[r²SCAN+rVV10] Sr2AsI in R-3m: volume per atom = 35.4 A^3/atom
[r²SCAN+rVV10] La4BiAs3 in Pmmm: volume per atom = 31.1 A^3/atom
[DFT (r2SCAN)] CrCo3P4 in #6: volume per atom = 11.5 A^3/atom
[DFT (r2SCAN)] Sr2P7Br in #11: volume per atom = 24.1 A^3/atom
[DFT (r2SCAN)] Ni6PtSb in #225: volume per atom = 12.3 A^3/atom
[r²SCAN+rVV10] KH7C3O3 in C2/m: volume per atom = 8.5 A^3/atom; vs experimental value: volume = 8.87 Å³/atom (173 K, diffraction)
[r²SCAN+rVV10] C38H16Cl8O4S4 in P-1: volume per atom = 12.5 A^3/atom
[DFT (r2SCAN)] ordered La4Sn0.5Ge2.5 in #82: volume per atom = 30.4 A^3/atom
[r²SCAN+rVV10] TlSeS in #5: volume per atom = 26.8 A^3/atom
[DFT (r2SCAN)] Ba2V2Te2O11 in #11: volume per atom = 16.3 A^3/atom; vs experimental value: volume = 16.18 Å³/atom (293 K, diffraction)
[DFT (r2SCAN)] AgClF in C2/c: volume per atom = 20.1 A^3/atom
[r²SCAN+rVV10] HgUBr3 in R-3: volume per atom = 36.5 A^3/atom
[DFT (r2SCAN)] SrCaMg4Pt2 in Amm2: volume per atom = 23.8 A^3/atom
[DFT (r2SCAN)] Sc4Ta2Sn3C3 in #15: volume per atom = 17.0 A^3/atom
[DFT (r2SCAN)] Ac2GaSi in #11: volume per atom = 29.9 A^3/atom
[DFT (r2SCAN)] La5Rh3Ga2 in I213: volume per atom = 24.8 A^3/atom
[r²SCAN+rVV10] Nb3Se2S4 in P3m1: volume per atom = 21.3 A^3/atom
[DFT (r2SCAN)] CoRu3 in #59: volume per atom = 12.8 A^3/atom
[DFT (r2SCAN)] TaWAl2 in #6: volume per atom = 15.8 A^3/atom
[DFT (r2SCAN)] TaW4Cr in #123: volume per atom = 15.5 A^3/atom
[DFT (r2SCAN)] Sc2RhPtGa4 in #38: volume per atom = 16.7 A^3/atom
[DFT (r2SCAN)] Gd8Rh5C12 in #12: volume per atom = 15.1 A^3/atom
[DFT (r2SCAN)] TiFeNiAl in #216: volume per atom = 12.5 A^3/atom
[DFT (r2SCAN)] V2W2Mo5 in P-1: volume per atom = 15.2 A^3/atom
[DFT (r2SCAN)] Ta4Fe7Ge6 in #229: volume per atom = 13.8 A^3/atom
[DFT (r2SCAN)] La3Cu4Al4 in #217: volume per atom = 20.7 A^3/atom
[DFT (r2SCAN)] La3Pd2Pt2Ge4 in #71: volume per atom = 21.4 A^3/atom
[DFT (r2SCAN)] BaAu2Ga5 in #12: volume per atom = 20.9 A^3/atom
[DFT (r2SCAN)] Ti3Mn2RuSi3 in #38: volume per atom = 13.2 A^3/atom
[r²SCAN+rVV10] TlPbInCl6 in #149: volume per atom = 31.6 A^3/atom
[r²SCAN+U] CaNpO2(SeO3)2 in P-1: volume per atom = 15.3 A^3/atom
[r²SCAN+rVV10] C5H9ClI5N5O in #2: volume per atom = 16.3 A^3/atom; vs experimental value: volume = 16.88 Å³/atom (293 K, diffraction)